{"formula": "MgTaCo2", "sg": "Fm-3m", "case": "on the lattice of MgTaRu2", "xc": "r2SCAN+SOC", "magnetic moment [μB per atom]": 0.3}
{"formula": "TaAu3", "sg": "No. 59", "case": "lattice parameters set to ZrAu3 values", "xc": "DFT-PBEsol", "elastic Debye temperature [K]": 221.4}
{"formula": "YGaN2", "sg": "No. 164", "xc": "TASK", "hole mass (harmonic mean over directions) [m_e]": 0.545, "median energy of the optical transitions [eV]": 6.538}
{"formula": "SnGeSe2", "sg": "No. 6", "case": "uniaxially strained by -1.5% along [010]", "xc": "r2SCAN+rVV10", "lattice constant a [Å]": 9.236, "lattice constant b [Å]": 3.910, "lattice constant c [Å]": 11.31, "density [g/cm³]": 5.682, "mean distance to the nearest neighbour [Å]": 2.628, "shortest distance from Se to its first shell of neighbours [Å]": 2.547}
{"formula": "Ba2Mo2PO5", "sg": "No. 123", "xc": "DFT-r2SCAN", "formation energy [eV per atom]": -2.1}
{"formula": "Zr2VAl3", "sg": "No. 166", "case": "(10-10)-layered antiferromagnetic order", "xc": "DFT-HSE06", "calculated band gap [eV]": 0.0}
{"formula": "Cd5BeSSe5", "sg": "No. 156", "xc": "DFT-r2SCAN", "density [g/cm³]": 5.211, "mean distance to the nearest neighbour [Å]": 2.535, "lattice constant a [Å]": 4.189, "lattice constant c [Å]": 20.93, "mean distance from the Be site to its 4 nearest neighbours [Å]": 2.408}
{"formula": "Ag3BiSe4", "sg": "Pc", "xc": "DFT-HSE06", "calculated band gap [eV]": 0.0}
{"formula": "C2I4O2Pt2", "sg": "No. 15", "case": "P = 4 GPa", "xc": "r2SCAN+D3(BJ)", "hole mass (harmonic mean over directions) [m_e]": 1.455}
{"formula": "Sr2MnWO6", "sg": "No. 14", "xc": "DFT-PBEsol", "remark": "not the ground state", "lattice constant a [Å]": 5.624, "lattice constant b [Å]": 5.646, "lattice constant c [Å]": 9.717, "density [g/cm³]": 6.724, "mean distance to the nearest neighbour [Å]": 2.059, "β of the conventional cell [°]": 125.3, "lab value": "a = 5.676 Å (powder, 295 K, X-ray diffraction, on the paper's own axes); Sr2MnWO6 (cubic, (NH4)3FeF6 type, Fm-3m): density 6.59 g/cm³ (calculated from lattice constant)"}
{"formula": "NiSb4Te7", "sg": "No. 164", "case": "P = 2 GPa", "xc": "PBEsol+DMFT", "largest lasting moment of a d shell in the paramagnet [μB]": 0.486, "largest instantaneous moment of a d shell [μB]": 1.011, "mass enhancement of the quasiparticles": 1.595}
{"formula": "Ti4N3SO", "sg": "No. 8", "xc": "DFT-r2SCAN", "shortest distance from N to its first shell of neighbours [Å]": 2.004, "longest distance from N to its first shell of neighbours [Å]": 2.200}
{"formula": "MnAl2SnO6", "sg": "No. 146", "xc": "MACE-MPA-0 (machine-learned potential)", "elastic constant C44 [GPa]": 71.22, "Poisson's ratio (Hill average)": 0.302, "longitudinal speed of sound in a polycrystal [km/s]": 7.568, "transverse speed of sound in a polycrystal [km/s]": 4.031, "elastic Debye temperature [K]": 612.6}
{"formula": "Ca2SiO4", "sg": "P21/m", "xc": "DFT-r2SCAN", "formation energy [eV per atom]": -3.3, "lab value": "Ca2SiO4 (β (larnite), P21/c): formation enthalpy -2255 kJ/mol, or -3.339 eV/atom (298.15 K)"}
{"formula": "Nb5W4Ta", "sg": "No. 123", "xc": "N12", "density of states within about 0.2 eV of the Fermi level [states/eV per atom]": 0.840}
{"formula": "Re3Ir", "sg": "No. 221", "case": "(001) biaxial strain, ε = -2%", "xc": "LDA+SOC", "density of states within about 0.2 eV of the Fermi level [states/eV per atom]": 0.719, "mean Fermi velocity [10⁵ m/s]": 5.392}